Simulation summary

Cu3SbSe4 in I-42m by r²SCAN => net transport spin polarization along the majority-spin direction 0.00 %, ħω_p (minimum over directions) 1.48 eV, plasma frequency maximized over polarization directions 1.90 eV, resistivity scaling figure of merit ρ$_0$ × λ 54.8 10⁻¹⁶ Ω m², product of bulk resistivity and mean free path along the most favourable axis 48.6 10⁻¹⁶ Ω m², resistivity–mean free path product along the least favorable axis 73.4 10⁻¹⁶ Ω m²
GeTeS in P2$_1$/c, #14 by r2SCAN+D4 => shear modulus 11 GPa, elastic modulus (E) 26 GPa
CdIn$_4$Sb$_4$Se in R3m, #160 by r2SCAN+rVV10 => total magnetic moment per atom 0.00 μ_B/atom
L12 YPd3 in Pm-3m by r²SCAN => r2SCAN plasma frequency 4.73 eV, r2SCAN resistivity of a square wire of width 8 nm at 300 K 18.7 micro-ohm cm, phonon contribution to the resistivity at 77 K (Ziman formula, r2SCAN meta-GGA) 1.19 micro-ohm cm, Drude momentum relaxation time at T = 300 K calculated with r²SCAN 32.2 fs, phonon-limited (1/ρ)(dρ/dT) at T = 300 K from r2SCAN 0.353 % per K, resistivity anisotropy ρ$_{max}$/ρ$_{min}$ (r2SCAN) 1.00
Co3Sn7 in Im-3m, temperature: 300 by r²SCAN (remark: without scattering by electrons; metallic, and in good metals electrons carry most of the heat; the lattice part leaves out scattering by electrons, so may be too high) => lattice thermal conductivity along the most conductive direction at 300 K (BTE, r2SCAN) 2.18 W/m-K, isotropic average of the lattice thermal conductivity tensor at 300 K without isotopic disorder (phonon Boltzmann equation, r2SCAN meta-GGA) 2.20 W/m-K, κ$_{lat}$ along the a axis at 300 K from the phonon Boltzmann equation in r2SCAN 2.18 W/m-K, phonon thermal conductivity along b at 300 K from r²SCAN Boltzmann transport calculations 2.18 W/m-K, κ$_L$,c(300 K) from DFT (r2SCAN) + phonon BTE 2.18 W/m-K
(1 0 2)-oriented MgCd$_2$ZnS$_4$ surface in I-4, #82 by r2SCAN+rVV10 => surface formation energy 0.66 J m-2
Cr$_2$Se$_3$ in P-31c, #163 by r²SCAN => volume per atom 20.5 Å^3/atom [experiment: Cr2Se3 (R-3): volume = 19.49 Å³/atom (diffraction)]
Ca4Ta2O9 in P-3c1 by r²SCAN => calculated E$_g$ (direct) 5.08 eV
chalcopyrite CuInSe$_2$ by r2SCAN+rVV10 => density ρ 5.76 g/cc, energy above the lowest-energy combination of other phases -33 meV/atom, crystal binding energy relative to isolated atoms 3.57 eV/atom [experiment: density = 5.77 g/cm³ (chalcopyrite), cohesive energy = 3.239 eV per atom (heat of atomization)]
Cu$_2$HgSiSeS$_3$ in Cm, #8 by HSEsol => E$_{form}$ -0.52 eV/atom
PaAs in Fm-3m, #225 by r²SCAN => bulk elastic modulus 123 GPa
orthorhombic CuS in Cmcm, #63 by r2SCAN+rVV10, for the best-conducting or the mean polarisation => E$_{pl}$ of the lowest plasmon mode (best-conducting or average polarization) 1.82 eV